Simulation summary

Q: What does revPBE give for Si3C2Ge in I-4m2?
A: The density of states within about 0.2 eV of the Fermi level is 0.204 states/eV per atom.

Q: What does DFT (LDA) give for Ta10Ge3Si3 in Fmm2 (+1.6% uniaxial strain along [100])?
A: The density of states within about 0.4 eV of the Fermi level is 0.381 states/eV per atom.

Q: What does DFT (r2SCAN) give for HfSe$_2$ in P-3m1 (in the unit cell of HfS$_2$)?
A: The density of states within about 0.2 eV of the Fermi level is 0.048 states/eV per atom.

Task: estimate the DFT-PBE result for InTaS$_2$ in P-6m2 (uniaxial strain ε = +1.5% along [1-100]).
Answer: calculated band gap 0.0 eV

Task: estimate the PET-OMAD-S (machine-learned potential) result for W$_4$VSi$_{10}$ in I4/mmm.
Answer: volume 13 Å³/atom

Task: estimate the DFT-PBE result for Sn$_2$GeC in Pm.
Answer: volume 22 Å³/atom

Q: What does DFT-PBEsol give for NbV$_3$C$_4$ in P4/mmm?
A: The density of states within about 0.2 eV of the Fermi level is 0.551 states/eV per atom.

Task: estimate the SevenNet-0 (machine-learned potential) result for Ni$_2$Co$_2$RuSi$_{10}$ in R-3m.
Answer: volume 14 Å³/atom

Q: What does SevenNet-l3i5 (machine-learned potential) give for CrTaN$_2$ in P4/mmm (under biaxial strain of +3% in the (001) plane)?
A: The volume is 10 Å³/atom.

Q: What does DFT-PBE give for V$_2$InYO$_8$ in I-4?
A: The volume is 12 Å³/atom.

Task: estimate the DFT-PBEsol result for orthorhombic RuZrP (uniaxial strain ε = +0.5% along [001]).
Answer: calculated band gap 0.0 eV
Experiment gives unstrained RuZrP (Pnma) a band gap of 0 eV (a metal, no gap).

Task: estimate the AM05 result for Ca$_3$P$_2$ in P-3m1.
Answer: calculated smallest direct gap 1.657 eV